DFT results

W2Nb (space group No. 69), +1.6% equibiaxial strain in (001) by MACE-MPA-0 (machine-learned potential) -> strain-induced change in total energy 11.53 meV per atom, average in-plane stress (σxx + σyy)/2 (tensile > 0) 6.624 GPa
InSc2N3 (space group No. 71) by TASK -> computed Eg (direct) 2.495 eV
thallium lead iodide (TlPbI3) (space group No. 221) by PBE -> single-crystal elastic constant C44 1.87 GPa, isotropic Poisson ratio (VRH) 0.344
Ni2MnIn (space group Fm-3m), -2.4% biaxial strain in the (001) plane by PET-OMat-S (machine-learned potential) -> cell volume per atom 13.8 Å3/atom; vs lab value: unstrained Ni2MnIn (Fm-3m): volume = 13.96 Å³/atom (diffraction)
Al2ScBN4 (space group No. 6) by PBE -> harmonic average of the effective mass of holes over crystal directions 1.736 mₑ
Cd3CS (space group No. 47) by SevenNet-l3i5 (machine-learned potential) -> frequency of the lowest Γ-point optical mode (negative values denote imaginary frequencies) -57.73 1/cm
HfGeO4 (space group Pmn21) by MACE-MPA-0 (machine-learned potential) -> isotropic shear modulus μ (Hill approximation) 101.1 GPa, Young's modulus (Voigt–Reuss–Hill average) 259.1 GPa, isotropic Poisson ratio (VRH) 0.282, aggregate compressional wave velocity VP 6.536 km s⁻¹, transverse acoustic velocity vT in polycrystalline form 3.601 km s⁻¹, Debye temperature (elastic) 534.2 K
NiCo6Fe2Si3 (space group No. 139) by PBEsol -> ΔHf -0.40 eV atom⁻¹
silicon dioxide (SiO2) (space group No. 119) by WC -> electron effective mass 0.91 mₑ; vs lab value: SiO2 (amorphous): electron mass = 0.5 m_e (film, tunnelling effective mass, thermally grown thin oxide, Fowler-Nordheim tunnelling)
Ga8Se5S3 (space group Cm), -1.2% biaxial strain in the (100) plane by PBE+D3(BJ) -> cell volume per atom 23.1 Å3/atom
Ge2As2STe4 (space group No. 8) by LDA -> ΔHf -0.04 eV atom⁻¹
LaAsTe3 (space group P21/m) by PET-MAD-S 1.6 (machine-learned potential) (remark: without LO-TO splitting) -> maximum zone-center phonon frequency (no LO-TO splitting) 202 1/cm
AlGaAsSb (space group No. 160) by PBEsol (remark: without LO-TO splitting) -> maximum zone-center phonon frequency (no LO-TO splitting) 323 1/cm
Co3NiGe2 (space group Pm) by vdW-DF-cx -> total magnetic moment per atom 0.19 Bohr magnetons per atom
rutile stannic oxide, +0.8% equibiaxial strain in (001) by PBE -> cell volume per atom 12.7 Å3/atom; vs lab value: unstrained SnO2 (P42/mnm): volume = 11.91 Å³/atom (diffraction)
AlFeBi2O6 (space group No. 225) by PET-OMat-S (machine-learned potential) -> cell volume per atom 11.0 Å3/atom
ZnHg2BeTe4 (space group No. 25) by SevenNet-0 (machine-learned potential) (remark: without LO-TO splitting) -> maximum zone-center phonon frequency (no LO-TO splitting) 407 1/cm
NiCrSrO4 (space group No. 59) by r²SCAN -> max. atomic spin moment ms 2.580 μB
L10 ZnPt, +0.5% equibiaxial strain in (001) by SevenNet-l3i5 (machine-learned potential) (remark: without LO-TO splitting) -> maximum zone-center phonon frequency (no LO-TO splitting) 182 1/cm
Zr3Si3N8 (space group R3), -4.5% biaxial strain in the (0001) plane, other dimensions held by PBEsol -> harmonic average of the effective mass of holes over crystal directions 1.552 mₑ, strain-induced change in total energy 65.39 meV per atom, average in-plane stress (σxx + σyy)/2 (tensile > 0) -22.07 GPa
CuAu-I ordered GaInAs2 (space group No. 115), under uniaxial strain of +3% in the [110] direction by r²SCAN -> strain-induced change in total energy 4.773 meV per atom, tension-positive uniaxial stress 2.055 GPa
ZnTe (space group P63mc), started as P63mc (form 2) by AM05 -> energy per atom referenced to form 1 in space group P63mc 0.72 meV per atom
AuPO2 (space group R-3m) by MACE-MPA-0 (machine-learned potential) -> cell volume per atom 13.4 Å3/atom
AlSc2InN4 (space group No. 115), +0.75% equibiaxial strain in (001) by r²SCAN (remark: doubtful) -> harmonic average of the effective mass of holes over crystal directions 8.123 mₑ
Zr2Mg3O7 (space group No. 36) by PBEsol -> electron effective mass 2.67 mₑ
AlGaAs2 (space group No. 156), -0.8% equibiaxial strain in (0001) by HSEsol -> computed Eg (direct) 1.566 eV
MgSiO3 (space group Cm), at 2.5 GPa by r²SCAN -> maximum first-shell bond length around silicon 1.841 Å, volume strain εV -5.114 %
InGa2N3 (space group No. 164), under uniaxial strain of -2% in the [11-20] direction by PBE -> cell volume per atom 10.8 Å3/atom
MnHfBa2O6 (space group No. 123) by PBEsol (remark: not the ground state) -> max. atomic spin moment ms 2.878 μB
In8CoHo2 (space group No. 123) by PBE -> lattice parameter a 4.596 Å, cell length c 12.17 Å
RhLi (space group No. 187), -2% equibiaxial strain in (0001) by r²SCAN -> mean Fermi speed 4.943 10⁵ m/s, strain-induced change in total energy 15.81 meV per atom, average in-plane stress (σxx + σyy)/2 (tensile > 0) -9.545 GPa
KO3Cl (space group No. 160) by HSE06@PBE -> computed bandgap 6.87 eV; vs lab value: KO3Cl (P21/m): band gap = 8.0 eV (reflection and photoemission yield spectra)